First-principles data

Fe2CoGe in P4/mmm (+1% biaxial strain in the (100) plane) was studied in HISS, where its total magnetic moment per atom equals 2.0 Bohr magnetons per atom. As measured, unstrained Fe2CoGe (F-43m) has a saturation moment per atom of 1.25 μB (polycrystal, 5 K, SQUID magnetometry at 5 T).

Within TPSS, MnPt2 in Immm (remark: not the ground state) is found to have a total magnetic moment per atom of 1.3 Bohr magnetons per atom.

Within DFT (LDA), HfCo2Al in I4/mmm is found to have a total magnetic moment per atom of 0.2 Bohr magnetons per atom. As measured, HfCo2Al (Heusler) has a saturation moment per atom of 0.205 μB.

TiSrF5 in C2/c (at a pressure of 3 GPa) was studied in r²SCANh, where its total magnetic moment per atom equals 0.1 Bohr magnetons per atom.

MnTiTe4 in P-3m1 was studied in HISS, where its total magnetic moment per atom equals 0.5 Bohr magnetons per atom.

Within r²SCAN+rVV10, FeNiS2 in P-4m2 is found to have a total magnetic moment per atom of 0.2 Bohr magnetons per atom.

CrWHf4 in P4/mmm was studied in optB86b-vdW+SOC, where its total magnetic moment per atom equals 0.3 Bohr magnetons per atom.

AlTiCo2 in P4/mmm was studied in GAM, where its total magnetic moment per atom equals 0.2 Bohr magnetons per atom. Experiment gives AlTiCo2 (Fm-3m) a saturation moment per atom of 0.177 μB (at 4.2 or 5 K).